Computed values

antarcticite (CaH12O6Cl2) / DFT (PBEsol) / hole mass (harmonic mean over directions) 1.746 m_e
Ag2AuSn [Pmmn] / DFT (PBEsol) / energy of formation -0.09 eV per atom
hcp Ru [P6_3/mmc, #194] / AM05 / volume 13.2 Å³ per atom [observed: volume = 13.57 Å³/atom (diffraction)]
orthorhombic Ge3TiO8 [Immm, #71] / GLLB-SC (remark: doubtful) / mean electron mass 0.59 electron masses
rhombohedral ordered AlAs0.5Sb0.5 [R3m, #160] / DFT-LDA / energy of formation -0.26 eV per atom
MgCdZn2O4 [Amm2], +2.4% biaxial strain in the (001) plane, other dimensions held / HSE06@PBE / theoretical smallest direct gap 2.194 eV
rhombohedral Mn3SO6 [R-3, #148] / DFT (PBE) (remark: not the ground state) / energy of formation -1.11 eV per atom
phase III KNO3 / DFT (PBE) / lattice constant a 5.522 Å / density 2.023 g/cm³ / mean distance to the nearest neighbour 1.587 Å / shortest distance from N to its first shell of neighbours 1.270 Å / longest distance from N to its first shell of neighbours 1.270 Å [observed: a = 5.433, c = 8.825 Å (123 K, diffraction); KNO3 (Pnma): density = 2.109 g/cm³ (specific gravity)]
chalcopyrite CuGaTe2 [I-42d, #122] / PBEsol+D3 / hole mass (harmonic mean over directions) 0.119 m_e [observed: CuGaTe2 (I-42d): hole mass = 0.65 m_e (powder, doped, 300 K, density-of-states mass from measured Seebeck and Hall data)]
ZrGeSi4N8 [Pm], +3% uniaxial strain along [001], other dimensions held / HSE06@PBE / theoretical band gap 3.62 eV
hexagonal Na3P [P6_3/mmc, #194] / DFT (PBEsol) / lowest optical phonon at the zone centre (negative if imaginary) 86.79 cm⁻¹
rhombohedral ordered GeS0.5Te0.5 [R3m, #160], (10-10) in-plane biaxial strain of +1.5% / MACE-MPA-0 (machine-learned potential) / energy relative to the unstrained cell 1.279 meV/atom / mean in-plane stress, positive in tension 0.561 GPa